First-principles data

orthorhombic CsTlWO₄ (Pnma, no. 62) was studied in HSEsol, where its volume equals 22 Å^3/atom. Within r²SCAN+rVV10, PbLu2O4 (Cmcm) is found to have a volume of 14 Å^3/atom. Within HSEsol, monoclinic Tl₂SbCl₅ (C2, no. 5) is found to have a volume of 37 Å^3/atom. orthorhombic Gd₂Ni₂Al (Immm, no. 71) was studied in r2SCAN, where its volume equals 19 Å^3/atom. BaTiN2 (I-42d) was studied in r2SCAN, where its volume equals 17 Å^3/atom. Within PBE, La4Pt5Bi (P4/m) (no spin) is found to have a volume of 25 Å^3/atom. tetragonal VIr₃ (I4/mmm, no. 139) was studied in PBE, where its volume equals 14 Å^3/atom. In experiments on VIr3 (Pm-3m), the volume is 13.85 Å³/atom (diffraction). tetragonal Li₂MgSiO₄ (I4̄2m, no. 121) was studied in r²SCAN+U, where its volume equals 10 Å^3/atom. As measured, Li2MgSiO4 (P21/c) has a volume of 10.51 Å³/atom (diffraction). Within r²SCAN+rVV10, ZrCl3 (Immm) is found to have a volume of 24 Å^3/atom. When ZrCl3 (C2/m) is measured, the volume is 40.84 Å³/atom (diffraction). Within r2SCAN, cubic ScAuSb (F4̄3m, no. 216) is found to have a volume of 23 Å^3/atom. rhombohedral CuCo₂O₄ (R3m, no. 160) was studied in r2SCAN, where its volume equals 9 Å^3/atom. Within r2SCAN, tetragonal CaThF₄ (P4/mmm, no. 123) is found to have a volume of 15 Å^3/atom. CuTaMoS4 (Pmma) was studied in PBE, where its volume equals 17 Å^3/atom. tetragonal CaPt₂Si₂ (I4/mmm, no. 139) (without spin polarization) was studied in r2SCAN, where its volume equals 17 Å^3/atom. Within r2SCAN, rhombohedral Mg₂HfTiO₆ (R3, no. 146) is found to have a volume of 11 Å^3/atom. Within r²SCANh, tetragonal LiBaNbS₄ (I4̄, no. 82) is found to have a volume of 27 Å^3/atom. Within r²SCAN+rVV10, mixed-valence perovskite CsAuI₃ is found to have a volume of 40 Å^3/atom. Experimentally, CsAuI3 (I4/mmm) has a volume of 41.49 Å³/atom (297 K, diffraction). Within r2SCAN, monoclinic TlOF (C2/c, no. 15) is found to have a volume of 14 Å^3/atom. Within r2SCAN, orthorhombic LaWMo₃N₅ (Pmmm, no. 47) is found to have a volume of 12 Å^3/atom. Within r2SCAN, spinel CdIn₂S₄ is found to have a volume of 23 Å^3/atom. Experiment gives it a volume of 22.48 Å³/atom (diffraction). Within PBE, Hg3Nb2S2Cl12 (R-3m) is found to have a volume of 35 Å^3/atom. monoclinic Bi₂FeOs₃O₁₄ (C2/m, no. 12) was studied in r2SCAN, where its volume equals 13 Å^3/atom. orthorhombic Mn₂SnSe₂S₂ (Cmmm, no. 65) was studied in r2SCAN, where its volume equals 21 Å^3/atom. Within r2SCAN, hexagonal Ti₂Ta₃Ir₃ (P6₃/mcm, no. 193) is found to have a volume of 16 Å^3/atom.